Calculated properties

compound & space group & case & measured & theory & remark & result \\
\hline
PdPtHfZn & F-43m & - & - & vdW-DF-cx & doubtful: it includes the strain energy of another functional's geometry & formation energy -0.80 eV/atom \\
Cd₂Na₂SSe₂ & C2/m & - & - & r2SCAN+SOC & doubtful: it includes the strain energy of another functional's geometry & formation energy -0.98 eV/atom \\
BiSbNb₂O₈ & Cm & - & - & mBJ & - & computed band gap 2.63 eV \\
Mg2CdHgSSe3 & Amm2 & - & - & MACE-MPA-0 (machine-learned potential) & - & shear modulus (Hill average) 15.68 GPa; Young's modulus (Hill average) 41.93 GPa; highest zone-centre vibration of the computed cell 297.1 cm⁻¹; energy of mixing from Cd3HgSSe3 and Mg3HgSSe3 in the Amm2 structure 4.103 meV/atom; Poisson's ratio (Hill average) 0.337; longitudinal speed of sound in a polycrystal 3.686 km/s \\
ZrCdSeO₆ & P312 & - & - & r2SCAN meta-GGA & - & volume 12.4 Å³/atom \\
Al₂CaC₂ & P-3m1 & pressure: 4 GPa & - & r2SCAN meta-GGA & - & change in volume -2.818 % \\
Al₄Pt & I4/mmm & - & - & DFT (PBEsol) & - & elastic constant C33 230.0 GPa; elastic constant C44 46.02 GPa; Poisson's ratio (Hill average) 0.275; longitudinal speed of sound in a polycrystal 5.404 km/s; transverse speed of sound in a polycrystal 3.009 km/s; elastic Debye temperature 400.1 K \\
ZnIrBa₂N & P4/mmm & [110] axis strained uniaxially by +2% & - & HSE06 hybrid DFT & - & computed band gap 0.00 eV \\
ZrHf3Al2C2 & P3m1 & - & - & DFT (PBEsol) & - & resistivity at 300 K 15.7 μΩ cm \\
GaInMg₂Ba & I4mm & - & - & OFR2 & - & volume 27.0 Å³/atom \\
AlBa₃O & Pm-3m & - & - & rMS-RPBEl & - & density of states within about 0.2 eV of the Fermi level 0.996 states/eV per atom \\
ZnHgSe₂ & I-42d & - & - & PET-OMAD-S (machine-learned potential) & - & bulk modulus 56 GPa \\
GaInCa₂N₂ & P4mm & pressure: 9 GPa & - & DFT (PBEsol) & - & lowest optical phonon at the zone centre (negative if imaginary) 119.2 cm⁻¹ \\
Al₄ZnAs₄S & R3m & +1.6% (0001) biaxial strain & - & r2SCAN meta-GGA & - & energy relative to the unstrained cell 5.767 meV/atom; mean in-plane stress, positive in tension 2.530 GPa \\
Ga₂N & P6₃mc & - & - & DFT (PBEsol) & - & volume 12.4 Å³/atom \\
Ir4GeSi & P4/mmm & - & - & HSE06 hybrid DFT & - & volume 15.1 Å³/atom \\
GaB4N3P2 & Imm2 & - & - & GFN1-xTB (tight binding) & - & electron effective mass 0.63 m_e \\
Au₃PtSr₂ & R-3m & - & - & DFT (PBEsol) & - & lowest optical phonon at the zone centre (negative if imaginary) 65.33 cm⁻¹ \\
In₂TiY₂ & Immm & - & - & r2SCAN meta-GGA & doubtful: two programs disagree under PBEsol & density of states within about 0.2 eV of the Fermi level 0.472 states/eV per atom; largest spin moment on one atom 1.418 μB \\
CoO & R3m & - & CoO (Fm-3m): ordered moment = 3.8 μB (for Co, bulk) & DFT (PBEsol) & - & density of states within about 0.4 eV of the Fermi level 0.845 states/eV per atom; largest spin moment on one atom 1.924 μB \\
Ga₅PAs₂Sb₂ & Imm2 & - & - & SOGGA & - & formation energy -0.19 eV/atom \\
AuSr₂O₂I & R-3m & - & - & HSE06 hybrid DFT & - & computed band gap 3.57 eV \\
Al₂Ga₃InAs₆ & Pmm2 & - & - & HSE06 hybrid DFT & - & computed smallest direct gap 1.409 eV \\
VK₃O₄ & I-42m & -2% (001) biaxial strain & unstrained VK3O4 (I-42m): volume = 17.82 Å³/atom (diffraction) & DFT-LDA & - & volume 18.4 Å³/atom \\